Computed values

GGA-PBEsol run on LaAuSb2 (P4/nmm) finished: density = 9.514 g/cm³, mean distance to the nearest neighbour = 3.009 Å, lattice constant a = 4.421 Å, lattice constant c = 10.35 Å, mean distance from the La site to its 12 nearest neighbours = 3.346 Å; vs measured: a = 4.436, c = 10.432 Å (diffraction)
DFT-LDA run on Pb4Sn3Se7 (R-3m), R-3m site ordering, fraction of unlike pairs = 29% finished: density = 7.707 g/cm³, mean distance to the nearest neighbour = 2.979 Å, lattice constant a = 4.228 Å, lattice constant c = 72.55 Å
PBE+D3(BJ) run on W3TiSe4Te4 (Pmm2) finished: density = 8.849 g/cm³, mean distance to the nearest neighbour = 2.597 Å, lattice constant a = 3.419 Å, lattice constant b = 13.12 Å, lattice constant c = 5.963 Å, mean distance from the Ti site to its 6 nearest neighbours = 2.622 Å
GGA-PBEsol run on AgI (F-43m), initial structure: zinc blende finished: density = 5.815 g/cm³, mean distance to the nearest neighbour = 2.792 Å, lattice constant a = 6.448 Å, shortest distance from Ag to another atom = 2.792 Å; vs measured: density 5.67 g/cm³ (sphalerite), a = 6.495 Å (miersite, sphalerite type, 298 K, X-ray diffraction)
GGA-PBEsol run on Hf3W3Zr2C4 (P3m1) finished: density = 12.55 g/cm³, mean distance to the nearest neighbour = 2.338 Å, lattice constant a = 3.143 Å, lattice constant c = 20.37 Å, mean distance from the Zr site to its 12 nearest neighbours = 3.169 Å
GGA-PBEsol run on rock salt ZnO (remark: doubtful) finished: density = 6.963 g/cm³, mean distance to the nearest neighbour = 2.133 Å, mean distance from the Zn site to its 6 nearest neighbours = 2.133 Å; vs measured: density 6.91 g/cm³ (rock salt)
GGA-PBEsol run on Zr3SnO8 (Pm-3m) finished: density = 6.654 g/cm³, mean distance to the nearest neighbour = 2.191 Å, lattice constant a = 5.064 Å, mean distance from the Sn site to its 8 nearest neighbours = 2.191 Å
GGA-PBE run on Na4RhO4 (I4/m) finished: density = 3.434 g/cm³, mean distance to the nearest neighbour = 2.092 Å, lattice constant a = 7.277 Å, lattice constant c = 4.727 Å, mean distance from the Rh site to its 4 nearest neighbours = 1.928 Å